Simulation summary

When rhombohedral CdHgSe₂ (R3m) is calculated with DFT-HSE06, the computed Eg (direct) is 0.578 eV.

When α-cristobalite GaPO₄ is calculated with DFT-PBEsol, the computed Eg (direct) is 4.558 eV. In experiments on GaPO4 (P3121), the band gap is 7.1 eV.

We ran GW (G0W0 from PBE) on cubic LiI (Fm3̄m) and found that its computed Eg (direct) is 5.958 eV. Measurements on it find a band gap of 6.1 eV (rock salt, mostly low-temperature values).

When tetragonal MgO (P4₂/mnm) (lattice fixed to that of ZnO) is calculated with DFT-PBEsol, the computed Eg (direct) is 3.598 eV. In experiments on unstrained MgO (Fm-3m), the band gap is 7.8 eV.

We ran DFT-r2SCAN on SnSiO4 (P63mc) and found that its computed Eg (direct) is 3.760 eV.

When MgCd2Zn3O6 (Cm) (+1.2% biaxial strain in the (100) plane) is calculated with HSE06@PBE, the computed Eg (direct) is 2.114 eV.

When rock-salt CaO (biaxially strained by +3% in the (001) plane) is calculated with GW (G0W0 from PBEsol), the computed Eg (direct) is 5.769 eV. When unstrained CaO (Fm-3m) is measured, the smallest direct gap is 7.08 eV (assigned to Γ though others put the least direct gap at X, at an unstated temperature).

We ran DFT-PBE on orthorhombic Ba₂ZrTiO₆ (Amm2) (biaxially strained by +1.5% in the (001) plane) and found that its computed Eg (direct) is 3.098 eV.

When rock-salt CsCl (Fm-3m) (+2% uniaxial strain along [110], other dimensions held) is calculated with DFT-HSE06, the computed Eg (direct) is 6.242 eV. Measurements on unstrained CsCl (CsCl type, Pm-3m) find a band gap of 8.3 eV (mostly low-temperature values).

When HgMg2SeTe2 (P3m1) (+1.2% biaxial strain in the (0001) plane) is calculated with HSE06@PBE, the computed Eg (direct) is 1.164 eV.

We ran HSE06@PBE on trigonal NaCaLaCl₆ (P312) (remark: doubtful) and found that its computed Eg (direct) is 8.110 eV.

When InGaP2 (P3m1) is calculated with DFT-PBEsol, the computed Eg (direct) is 0.654 eV. Experiment gives InGaP2 (alloy, F-43m) a band gap of 1.9 eV (295 K).